HSE06 gives BiAg2IO6 in No. 146 a calculated minimum direct energy gap of 3.21 eV.
r²SCAN gives AlSr2S3 in No. 3 a calculated minimum direct energy gap of 1.16 eV.
r2SCAN+rVV10 predicts that barium titanium trisulfide in No. 33 has a calculated minimum direct energy gap of 0.73 eV. Measurements on BaTiS3 (hexagonal room-temperature phase, P63cm) find a band gap of 0.3 eV (300 K, scanning tunnelling spectroscopy).
HSE06 gives Cs4CI3 in No. 166 a calculated minimum direct energy gap of 3.45 eV.